First-principles data

the ordered Hf<sub>0.5</sub>Zr<sub>0.5</sub>B<sub>2</sub> (11-20) surface in P6/mmm (film 6.3 angstroms in thickness) was studied in r2SCAN, where its mean nearest-neighbour distance equals 1.996 Å, its slab thickness d between the centres of the outermost atoms equals 4.941 Å and its min. internuclear distance equals 1.737 Å. Within PBEsol, the (11-20) surface of Sc4PtAu2Zn in R-3m (11.7 Å film) is found to have a work function of 3.75 eV. Within r2SCAN, Ta<sub>3</sub>W<sub>2</sub>Ru intermetallic in P4/mmm is found to have a unit-cell edge length a of 3.199 Å and a c lattice constant of 9.657 Å. Within PBEsol, rubidium magnesium zinc selenide (Rb<sub>2</sub>MgZn<sub>2</sub>Se<sub>4</sub>) in C2/m is found to have a G<sub>Hill</sub> of 17.41 GPa, a VRH Young's modulus of 43.87 GPa, an isotropic Poisson ratio (VRH) of 0.260, a polycrystalline longitudinal sound velocity of 3.413 km/s and a transverse elastic wave velocity in the polycrystal of 1.944 km/s. Within PBEsol, Ag5Pb2O6 in P-31m is found to have a DOS within ~0.4 eV of E<sub>F</sub> of 0.113 states/eV per atom. The (100) surface of CsSrCl3 in P4/mbm (15.5 Å film) was studied in BLYP, where its γ<sub>surf</sub> equals 0.24 J/m2. Within r2SCAN+D3(BJ)-ATM, indium telluride (In<sub>2</sub>Te<sub>3</sub>) in C2/m is found to have a volume of 36.2 Å³/atom. As measured, In2Te3 (F-43m) has a volume of 35.18 Å³/atom (diffraction). ordered Cs<sub>0.5</sub>Rb<sub>1.5</sub>GeCl<sub>3</sub>Br in Amm2 was studied in HSE06, where its energy relative to the composition-weighted average of Cs<sub>2</sub>GeCl<sub>3</sub>Br and Rb<sub>2</sub>GeCl<sub>3</sub>Br in their I4mm forms equals -0.823 meV per atom.